{"compound": "CaNi2P2", "space_group": "#139", "method": "PBEsol", "atomic volume [A^3/atom]": 13.8}
{"compound": "α-alane (AlH3)", "system": "+1.5% biaxial strain in the (0001) plane, other dimensions held", "method": "PBE", "calculated VBM–CBM gap [eV]": 1.95, "experiment": "unstrained AlH3 (R-3c): optical gap 3.72 eV (powder, UV-vis diffuse reflectance absorption edge)"}
{"compound": "TiP-type AsZr", "method": "PBE", "calculated VBM–CBM gap [eV]": 0.00, "experiment": "band gap 0 eV (metallic, no gap)"}
{"compound": "RuNbN2", "space_group": "P-6m2", "method": "r2SCAN", "formation enthalpy [eV/atom]": -0.13}
{"compound": "antifluorite Na2S", "space_group": "Fm-3m", "system": "+1% biaxial strain in the (001) plane", "method": "PBEsol", "vL (polycrystal) [km/s]": 5.285, "transverse acoustic velocity vT in polycrystalline form [km/s]": 3.111, "Debye temperature from elastic constants [K]": 360.1}
{"compound": "w-AlN", "system": "+1.5% biaxial strain in the (0001) plane", "method": "PET-OMAD-S (machine-learned potential)", "ΔE vs. the undeformed cell [meV atom⁻¹]": 6.253, "direction-averaged in-plane stress σip (positive for tension) [GPa]": 6.171}
{"compound": "Na2Te", "space_group": "Fm-3m", "system": "-2% uniaxial strain along [001]", "method": "GW (G0W0 from PBE)", "calculated lowest direct band-gap energy E_dir [eV]": 3.481}
{"compound": "alpha-Zr", "space_group": "P63/mmc", "method": "r2SCAN", "remark": "without LO-TO splitting", "highest optical phonon frequency at Γ [cm⁻¹]": 145}
{"compound": "C2HfTaV", "space_group": "#160", "method": "r2SCAN", "ρ × λ parallel to the c axis [10⁻¹⁶ Ω m²]": 22.67}
{"compound": "Heusler AlNbRu2", "method": "PBEsol", "density of electronic states g(E) within roughly 0.2 eV on either side of the Fermi level [states/eV per atom]": 0.082, "Voigt–Reuss–Hill shear modulus [GPa]": 125.9, "modulus of elasticity (Hill average) [GPa]": 323.6, "second-order elastic constant C11 [GPa]": 431.2, "second-order elastic constant C12 [GPa]": 160.0, "second-order elastic constant C44 [GPa]": 119.9}
{"compound": "CaF3K", "space_group": "#221", "method": "PBEsol", "K0 [GPa]": 53}
{"compound": "CsCl-type RuTi", "method": "PET-OMAD-S (machine-learned potential)", "atomic volume [A^3/atom]": 14.1, "experiment": "volume 14.42 Å³/atom (diffraction)"}